rhombohedral Ta3NbMoS10 (space group R3m)
functional: HSE06 hybrid DFT
computed energy gap: 0.14 eV

tetragonal Ca4ZnGa (space group P4/mmm)
functional: r2SCAN meta-GGA
abs. cross section per particle volume (small sphere in water, 400–700 nm): 51 μm²/μm³
abs. cross section per particle volume (small sphere in water, 700–1350 nm): 5.2 μm²/μm³

orthorhombic La3Ni2In7 (space group Cmmm)
functional: r2SCAN meta-GGA
NN Ni–In separation: 2.53 Å
NN La–In separation: 3.27 Å

monoclinic MnNb4C2S4 (space group P2/m)
functional: r2SCAN meta-GGA
Mn 3d partial density of states at the Fermi level per eV per Mn atom: 0.17
Nb 4d partial density of states at the Fermi level per eV per Nb atom: 0.55
C 2p partial density of states at the Fermi level per eV per C atom: 0.068
S 3p partial density of states at the Fermi level per eV per S atom: 0.14

rhombohedral CdRuF6 (space group R-3)
functional: r2SCAN meta-GGA
zz component of the Cd electric-field-gradient tensor in its principal axis system: -3.11 ×10²¹ V/m²
Cd quadrupolar asymmetry parameter η_Q: 0.79
zz component of the Ru electric-field-gradient tensor in its principal axis system: 24.3 ×10²¹ V/m²
Ru quadrupolar asymmetry parameter η_Q: 0.08
magnitude of e²qQ/h at the Ru site: 270 MHz
max. NQR freq. (Ru): 80.9 MHz

tetragonal VCrMn (space group P4mm)
functional: r2SCAN meta-GGA
Im ε_inter at ħω = 3 eV: 22
Im ε_inter at ħω = 5 eV: 11

FeNi3 (space group P63/mmc)
functional: r2SCAN meta-GGA
volume per atom: 10.8 Å3/atom
experiment: FeNi3 (Pm-3m): volume = 11.14 Å³/atom (diffraction)

monoclinic Ba4Cu11Te8S2 (space group Pm)
functional: r2SCAN meta-GGA
formation energy per atom: -0.79 eV per atom

hexagonal Y2VRu3 (space group P6_3/mmc)
functional: r2SCAN meta-GGA
zz component of the Y electric-field-gradient tensor in its principal axis system: 8.68 ×10²¹ V/m²
Y quadrupolar asymmetry parameter η_Q: 0.00
zz component of the V electric-field-gradient tensor in its principal axis system: -4.10 ×10²¹ V/m²
V quadrupolar asymmetry parameter η_Q: 0.00
magnitude of e²qQ/h at the V site: 5.15 MHz
max. NQR freq. (V): 1.10 MHz

monoclinic C7H19IN2 (space group P2_1)
functional: r2SCAN+rVV10 shifted to the HSE06 gap
n at 589 nm along the indicatrix axis 22° from the crystallographic c axis: 1.66
n (λ = 589 nm, E at 14° to a): 1.67
refractive index for 589 nm light polarised parallel to the b-axis: 1.68

monoclinic Ho3Co2Zn4 (space group C2/m)
functional: r2SCAN meta-GGA
NN Co–Zn separation: 2.45 Å
nearest-neighbour Zn–Zn distance: 2.48 Å
NN Ho–Co separation: 2.93 Å

monoclinic Zr4CoNiAs2 (space group Pm)
functional: r2SCAN meta-GGA
shear modulus μ: 83.1 GPa
modulus of elasticity in tension: 209 GPa
transverse contraction ratio: 0.26
crystal density: 7.42 g/cm³
bulk modulus (K): 144 GPa
elastic anisotropy (universal index): 0.29

ScMoC2 (space group R-3m)
functional: r2SCAN meta-GGA
real permittivity ε′ at 633 nm: 8.5
imaginary relative permittivity (2nk) at 633 nm: 18

orthorhombic K2NaLiI4 (space group Imma)
functional: r2SCAN+rVV10
NN Li–I separation: 3.12 Å
NN Na–I separation: 3.21 Å
NN K–I separation: 3.41 Å

orthorhombic YTeO3(NO3) (space group Cmce)
functional: r2SCAN+rVV10
average Bader volume of Y: 12.3 Å³
average Bader volume of N: 6.3 Å³
average Bader volume of Te: 19.7 Å³
average Bader volume of O: 14.9 Å³

monoclinic Nb4Mo2C3As3 (space group C2/c)
functional: r2SCAN meta-GGA
density of states at the Fermi level: 0.49 per eV per atom